BaIrPdO6 [P312], (11-20) surface, 7.8 Å film / PBEsol / largest spin moment on one atom: 0.457 μB
UPO<sub>4</sub>Cl [Cmcm] / PBEsol+U / largest spin moment on one atom: 2.020 μB
Mg<sub>2</sub>CrCo<sub>3</sub>S<sub>8</sub> [R-3m] / Hartree-Fock (remark: not the ground state) / largest spin moment on one atom: 3.040 μB
TlMnSbI<sub>6</sub> [P312] / SOGGA / largest spin moment on one atom: 4.345 μB
LaCrS3 [Pnma] / r²SCAN+rVV10 / largest spin moment on one atom: 2.880 μB
BaH<sub>4</sub>O<sub>2</sub>Br<sub>2</sub> [C2/c], N<sub>O</sub>, sublattice concentration 1/16 / r²SCAN+D3(BJ) (remark: doubtful: the result may have an error that comes from the set-up or the analysis) / largest spin moment on one atom: 0.302 μB
LiSc<sub>2</sub>NbO<sub>6</sub> [R3], Ti<sub>Nb</sub>, sublattice concentration 1/4 / r²SCAN+D3(BJ)-ATM (remark: doubtful: differences from other cells or methods may come from unequal k-meshes, smearings or other settings) / largest spin moment on one atom: 0.268 μB
Rb<sub>3</sub>CrH<sub>6</sub> [Fm-3m], (110) slab, 12.3 Å thick layer / HSE06 / largest spin moment on one atom: 2.426 μB
K<sub>2</sub>FeGeTe<sub>4</sub> [I-42m] / LDA / largest spin moment on one atom: 3.100 μB
SrNi<sub>2</sub>F<sub>6</sub> [P-31m] / r²SCAN+rVV10 / largest spin moment on one atom: 1.760 μB
CuMn<sub>2</sub>S<sub>4</sub> [Fd-3m] / HSE06 / largest spin moment on one atom: 3.680 μB
ZrMoO4 [I41/amd] / PBEsol+U / largest spin moment on one atom: 1.885 μB
pyrochlore gadolinium stannate / rev-vdW-DF2+U+SOC (remark: doubtful) / largest spin moment on one atom: 6.801 μB / largest orbital moment on one atom, in size: 0.009 μB; vs lab value: ordered moment = 6 μB (pyrochlore, for Gd, 0.1 K, powder neutron diffraction)
BaInCrF<sub>6</sub> [P3m1] / r²SCAN+rVV10 / largest spin moment on one atom: 2.536 μB
Cs8Al8AsTe15 [P1] / PBEsol / largest spin moment on one atom: 0.354 μB
HoAgTe<sub>2</sub> [P-42<sub>1</sub>m] / r2SCAN / largest spin moment on one atom: 3.865 μB